When ZnGe2O5 in Cmcm is calculated with DFT-HSE06, the atomic volume is 10.7 A^3/atom.
When triclinic gallium tin ruthenium oxide Ga16Sn7RuO40 in #1 is calculated with r2SCANh, the atomic volume is 11.8 A^3/atom.
We ran DFT-r2SCAN on RuIrGa3 in I4mm and found that its atomic volume is 13.9 A^3/atom.
We ran DFT-r2SCAN on Nb4N5 in P-6m2 and found that its atomic volume is 10.7 A^3/atom. Experiment gives Nb4N5 (I4/m) a volume of 11.28 Å³/atom (diffraction).
We ran DFT-r2SCAN on MoFeAs2 in Pnma and found that its atomic volume is 15.4 A^3/atom.
When orthorhombic Ga3Li3As4O12 in #18 is calculated with DFT-r2SCAN, the atomic volume is 14.7 A^3/atom.
We ran DFT-r2SCAN on rhombohedral lanthanum neodymium sulfide LaNdS2 in #166 (nonmagnetic calculation) and found that its atomic volume is 24.6 A^3/atom.
We ran DFT-HSE06 on monoclinic GaZnMgS3Cl in #11 and found that its atomic volume is 22.4 A^3/atom.
We ran r2SCANh on rhombohedral Mg15BAsS15 in #160 and found that its atomic volume is 22.0 A^3/atom.
We ran DFT-r2SCAN on ScAu2In in P4/mmm and found that its atomic volume is 19.7 A^3/atom. When ScAu2In (Fm-3m) is measured, the volume is 18.73 Å³/atom (diffraction).
When rhombohedral AlBi2YSr4O12 in #148 is calculated with r2SCAN+rVV10, the atomic volume is 13.7 A^3/atom.
When cubic Au3Cd3In4 intermetallic in #229 (nonmagnetic calculation) is calculated with DFT-r2SCAN, the atomic volume is 22.6 A^3/atom.
We ran r2SCAN+rVV10 on orthorhombic Al5As3Se3 in #26 and found that its atomic volume is 23.9 A^3/atom.
We ran HSEsol on AgCdGaTe3 in Cm and found that its atomic volume is 31.1 A^3/atom.
When orthorhombic cadmium zinc selenide Cd2ZnSe3 in #62 is calculated with r2SCAN+rVV10, the atomic volume is 26.8 A^3/atom.
When tetragonal Ti6C2O in #136 is calculated with DFT-r2SCAN, the atomic volume is 12.8 A^3/atom.
We ran DFT-r2SCAN on Cu2Mo4O13 in P-1 and found that its atomic volume is 14.3 A^3/atom.
When CdAl2SiSb4 in I-42m is calculated with r2SCAN+rVV10, the atomic volume is 29.5 A^3/atom.
When tetragonal FeNi3 intermetallic in #139 is calculated with DFT-r2SCAN, the atomic volume is 10.8 A^3/atom. Measurements on FeNi3 (Pm-3m) find a volume of 11.14 Å³/atom (diffraction).
When L21 AlTaCo2 is calculated with DFT-r2SCAN, the atomic volume is 12.9 A^3/atom.
We ran DFT-r2SCAN on hexagonal erbium rhodium boride Er3RhB4 in #187 and found that its atomic volume is 13.6 A^3/atom.
We ran DFT-r2SCAN on hexagonal Zr7Ge2C6 in #194 and found that its atomic volume is 14.6 A^3/atom.
We ran r2SCAN+rVV10 on monoclinic SnZn2SiN4 in #7 and found that its atomic volume is 11.7 A^3/atom.
When NaLi2Sb in Fm-3m is calculated with r2SCAN+rVV10, the atomic volume is 19.4 A^3/atom.
We ran r2SCAN+rVV10 on monoclinic potassium barium copper phosphide KBa8Cu8P8 in #10 and found that its atomic volume is 24.6 A^3/atom.
We ran DFT-r2SCAN on cubic calcium tantalum nitride CaTaN2 in #227 and found that its atomic volume is 12.0 A^3/atom.
We ran DFT-r2SCAN on Ti2BC in P21/m and found that its atomic volume is 10.7 A^3/atom.
When triclinic Al7Te8I5 in #1 is calculated with r2SCAN+rVV10, the atomic volume is 34.5 A^3/atom.
When rhombohedral mercury platinum sulfide Hg2Pt3S8 in #166 is calculated with DFT-r2SCAN, the atomic volume is 21.2 A^3/atom.
When monoclinic GeAs in #12 is calculated with DFT-r2SCAN, the atomic volume is 27.0 A^3/atom.
We ran DFT-r2SCAN on hexagonal scandium vanadium boride ScV17B36 in #191 and found that its atomic volume is 7.9 A^3/atom.
We ran r2SCAN+rVV10 on trigonal Sn6Cu2Ni4Zr5Na2K in #156 and found that its atomic volume is 23.1 A^3/atom.